{"formula": "KAuBr3", "case": "(100)-oriented slab, slab thickness of about 11 Å, indexed in the ordered cell, Br atoms nearest the surface replaced with I", "xc": "HSE06", "calculated Eg (direct) [eV]": 0.988}
{"formula": "monoclinic IrSnSe4", "sg": "C2/m, monoclinic", "xc": "rVV10", "electronic density of states near the Fermi level (within about 0.4 eV) [states/eV per atom]": 0.633}
{"formula": "In2AlNP2", "sg": "Imm2", "case": "(010) surface, 9.8 Å film", "xc": "PBEsol", "remark": "doubtful: the gap is so narrow that the bands may be crossed or inverted", "calculated E_gap [eV]": 0.08}
{"formula": "orthorhombic CaPtGe", "sg": "Imm2, orthorhombic", "case": "(100) slab, slab thickness = 8.6 Å", "xc": "r2SCAN", "work function [eV]": 3.59}
{"formula": "trigonal nickel perrhenate", "sg": "P-3m1, trigonal", "case": "molybdenum replacing rhenium, substitution level 1/6", "xc": "DD-RSH-CAM", "calculated max. energy gap near EF [eV]": 3.515, "calculated energy separation between the highest filled and lowest empty states [eV]": 2.921, "M_tot per cell [μB]": 7, "maximum site-projected spin moment [μB]": 1.858}
{"formula": "cubic LiSr4Ta3O12", "sg": "Im-3m, cubic", "xc": "PBEsol", "remark": "doubtful", "harmonic average of the effective mass of holes over crystal directions [m_e]": 1.556}
{"formula": "trigonal CaPtP", "sg": "P-3m1, trigonal", "case": "neutral phosphorus vacancy defect, 54-atom cell, chemical potentials of the pure elements", "xc": "TM", "remark": "doubtful: it includes the strain energy of another functional's geometry", "ΔEf [eV]": 2.84}
{"formula": "Ti2InN", "sg": "P63/mmc", "case": "(11-20) surface, 6.1 Å film", "xc": "HSE06", "work function [eV]": 3.38}
{"formula": "monoclinic tungsten tetrachloride", "sg": "C2/m, monoclinic", "xc": "LDA", "remark": "doubtful: the gap is so narrow that the bands may be crossed or inverted", "calculated E_gap [eV]": 0.14}
{"formula": "HfZrGe2O8", "sg": "Pm", "case": "neutral Ge-on-Hf antisite, 48-atom cell, from the pure elements", "xc": "PBEsol", "remark": "doubtful: two programs disagree under PBEsol", "ΔEf [eV]": 5.57}
{"formula": "Ba2CPNBr2", "sg": "Cm", "xc": "vdW-DF3-opt2", "formation enthalpy [eV atom⁻¹]": -1.41}
{"formula": "orthorhombic Hf5C4N", "sg": "Immm, orthorhombic", "case": "(010) slab, slab thickness = 9.2 Å", "xc": "optB88-vdW", "electronic density of states near the Fermi level (within about 0.2 eV) [states/eV per atom]": 0.202}
{"formula": "trigonal TiWP2", "sg": "P-3m1, trigonal", "xc": "TM", "electronic density of states near the Fermi level (within about 0.2 eV) [states/eV per atom]": 0.428, "mean Fermi velocity ⟨vF⟩ [10⁵ m/s]": 3.310}
{"formula": "tetragonal URu2Si2", "sg": "I4/mmm, tetragonal", "xc": "LDA", "remark": "not the ground state", "calculated E_gap [eV]": 0.00, "experiment": "band gap = 0 eV (a metal, no gap)"}
{"formula": "LiFePb2O6", "case": "(010)-oriented slab, slab thickness of about 8 Å, indexed in the ordered cell, Pb atoms nearest the surface replaced with Sn", "xc": "BEEF-vdW", "maximum site-projected spin moment [μB]": 3.846}
{"formula": "Rb2ScSbTe4", "sg": "P2/m", "xc": "r2SCAN", "mass per unit volume [g/cm3]": 4.873, "mean nearest-neighbour distance [Å]": 3.164, "length of lattice vector a [Å]": 7.730, "lattice parameter b [Å]": 4.421, "unit-cell parameter c [Å]": 8.824, "∠(a, c) of the conventional cell [deg]": 106.6}
{"formula": "monoclinic Ba4SbBr5", "sg": "C2/m, monoclinic", "case": "chlorine replacing bromine (3-fold site), substitution level 1/15", "xc": "r2SCAN+D4", "calculated max. energy gap near EF [eV]": 1.972, "calculated energy separation between the highest filled and lowest empty states [eV]": 1.972}
{"formula": "trigonal Rh2CoAl", "sg": "P3m1, trigonal", "xc": "PBEsol+DMFT", "largest long-lived d-shell local moment in the paramagnetic state [μB]": 0.548, "maximum short-time (τ = 0) d-shell moment [μB]": 1.548, "mass enhancement m*/m": 1.588}
{"formula": "tetragonal YPd2Si2", "sg": "I4/mmm, tetragonal", "case": "(100) slab, slab thickness = 8.2 Å", "xc": "r2SCAN", "mean nearest-neighbour distance [Å]": 2.512, "slab thickness between the outermost nuclei [Å]": 6.445, "shortest interatomic contact [Å]": 2.340}
{"formula": "thortveitite-type scandium disilicate", "xc": "r2SCAN", "arithmetic mean of the Voigt and Reuss shear moduli [GPa]": 78.22, "Young's modulus E in the Hill approximation [GPa]": 203.8, "isotropic Poisson ratio (VRH)": 0.303, "longitudinal acoustic velocity (polycrystalline average) [km s⁻¹]": 9.063, "transverse elastic wave velocity in the polycrystal [km s⁻¹]": 4.819, "Debye temperature from elastic constants [K]": 708.9, "experiment": "Young's modulus = 229 GPa (beta (type C), ceramic, 300 K, nanoindentation)"}
{"formula": "Ca3Ag2F8", "sg": "P2/m", "case": "(100) surface, 20.0 Å film", "xc": "HSE06", "remark": "doubtful: the cell may not be fully relaxed", "calculated Eg (direct) [eV]": 3.901}
{"formula": "monoclinic SrAgBiSe3", "sg": "P2_1/m, monoclinic", "case": "antimony replacing bismuth, substitution level 1/4", "xc": "AM05", "remark": "doubtful: it includes the strain energy of another functional's geometry", "substitution energy [eV]": 0.39}
{"formula": "InGa4Bi", "case": "(11-20)-oriented slab, ~7 Å thick, outermost Ga replaced by Sn", "xc": "PBEsol", "remark": "doubtful", "electronic density of states near the Fermi level (within about 0.2 eV) [states/eV per atom]": 0.549}
{"formula": "rhombohedral Ba2Pt6GaAs", "sg": "R-3m, rhombohedral", "case": "(11-20) slab, slab thickness = 10.0 Å", "xc": "r2SCAN+SOC", "work function [eV]": 4.23}
{"formula": "orthorhombic Fe3Ir13", "sg": "Amm2, orthorhombic", "case": "neutral iron-on-iridium antisite defect (site 3 of 7), Ir-rich limit, 32-atom supercell", "xc": "r2SCAN", "ΔEf [eV]": 0.02}
{"formula": "Hf3Zr2CN4", "sg": "C2/m", "case": "Pb substituting for Zr, 1 in 6", "xc": "PBEsol", "substitution energy [eV]": 7.17}
{"formula": "trigonal GeBi4Se7", "sg": "P-3m1, trigonal", "case": "tin replacing bismuth (site 2 of 2), substitution level 1/12", "xc": "rev-vdW-DF2", "remark": "doubtful: the moment doesn't fit the electron count, so bands are partly filled on this k-mesh", "M_tot per cell [μB]": 0.622, "maximum site-projected spin moment [μB]": 0.096}
{"formula": "L12 Pu3Ga", "case": "(111) slab, slab thickness = 5.1 Å", "xc": "PBEsol+SOC", "remark": "not the ground state", "work function [eV]": 3.31}
{"formula": "tetragonal LaYAg2", "sg": "P4/mmm, tetragonal", "xc": "HSE06", "remark": "doubtful: it includes the strain energy of another functional's geometry", "formation enthalpy [eV atom⁻¹]": -0.31}
{"formula": "rhombohedral Ga2S2Te", "sg": "R-3m, rhombohedral", "xc": "LDA", "c33 [GPa]": 44.73, "c44 [GPa]": 8.85, "isotropic Poisson ratio (VRH)": 0.320}
{"formula": "B2 PdCu", "case": "aluminum replacing copper, substitution level 1/16", "xc": "r2SCAN", "length of lattice vector a [Å]": 2.982, "⟨d⟩ from the doped site to its 8 NNs [Å]": 2.553, "change in average atomic volume [%]": 0.185}
{"formula": "hexagonal Hf4CuGaC2", "sg": "P-6m2, hexagonal", "case": "nickel replacing copper, substitution level 1/4", "xc": "r2SCAN", "electronic density of states near the Fermi level (within about 0.4 eV) [states/eV per atom]": 0.428}